PBEsol+DMFT run on FeB-type TiSi, shear strain of +4.5% between the [010] and [001] directions finished: calculated E_gap = 0.00 eV [observed: unstrained TiSi (Pnma): band gap 0 eV (metallic, no gap)]
HSE06 run on Lu₅CSe₄ (I4/m) finished: calculated E_gap = 0.00 eV
M11 run on rubidium cadmium tin telluride Rb₂CdSnTe₄ (I-42m) finished: calculated E_gap = 5.52 eV
PBEsol+DMFT run on platinum palladium antimonide PtPdSb₄ (Imma) finished: calculated E_gap = 0.00 eV
HSE06 run on BaSnAs (P21/m) finished: calculated E_gap = 0.00 eV
HISS run on K₃Rb₂AuO₂Te (P-4m2) finished: calculated E_gap = 2.84 eV
r2SCAN+rVV10 run on GeInSbTe₄ (Cm) finished: calculated E_gap = 0.00 eV
GLLB-SC run on yttrium silver selenide YAgSe₂ (C2/m), +3% equibiaxial strain in (100) finished: calculated E_gap = 3.06 eV
PBEsol run on Ta4Rh (I4/m), -1.5% biaxial strain in the (001) plane finished: calculated E_gap = 0.00 eV
HSE06+D3(BJ) run on HfZrSTeSe₂ (Pm), -1.5% equibiaxial strain in (100) (remark: doubtful) finished: calculated E_gap = 0.28 eV
WC run on lanthanum rhodium boride LaRh₃B (Pm-3m) finished: calculated E_gap = 0.00 eV [observed: band gap 0 eV (a metal, no gap)]
HISS run on Ba2Au6MgTl5 (Pm) finished: calculated E_gap = 0.00 eV